crystal	space group	system	theory	shear modulus [GPa]	elastic modulus [GPa]	observed
CsBa3V7RuAs8	C2	-	r2SCAN	35	87	-
Rb2La6SnGeTe6	Fm-3m	-	r²SCAN+rVV10	27.3	68.7	-
BiGaO3	Pmc21	-	r2SCAN	54	137	-
Co3Ni4B3	P6_3mc	-	PBEsol	89	241	-
Ba2Zn11Mn2As2Te6Se6	P-4m2	-	r²SCAN+rVV10	27	70	-
HgSe	P-3m1	-	r²SCAN+D4	10	28	HgSe (F-43m): shear modulus = 14.8 GPa (isotropic average of measured elastic constants)
ZrNb2N2	P63/mmc	-	r2SCAN	111.4	292	-
MgMnV(PO4)2F2	P-1	-	r²SCAN+U	60	152	-
NaCa2Ni2O6	C2/c	-	r²SCAN+U	72	181	-
Mn2FeGa	P4/mmm	-	r2SCAN	60	150	-
CsZr3F13	P6_3mc	-	r2SCAN	21	54	-
Re3FeIr2	P-6m2	-	r2SCAN	175	447	-
Mn9Fe	C2/m	-	r2SCAN	50	124	-
HfMnAs	Pnma	-	r2SCAN	76	191	-
Cs2K2PtC2I2	C2/m	-	r²SCAN+rVV10	10	27	-
KLi3Ti2F12	R-3c	-	r2SCAN	9	23	-
TiWO4	P21/c	-	r2SCAN	113.3	296	-
Cu2GeO4	P4_2/mcm	-	r²SCAN+U	31	86	-
V2MoO8	P2_1/m	-	r²SCAN+rVV10	43	106	-
Fe3Rh4	C2/m	-	r2SCAN	83	220	-
BaAu2GeS4	C222_1	-	r2SCAN	14	36	-
Hf6CrMn3Ga2N2	Ima2	-	r2SCAN	100	243	-
Fe5CoGe2	Pn-3m	-	r2SCAN	57	153	-
CoNiGaAs	Pmn2_1	spin-restricted	r2SCAN	60.7	161	-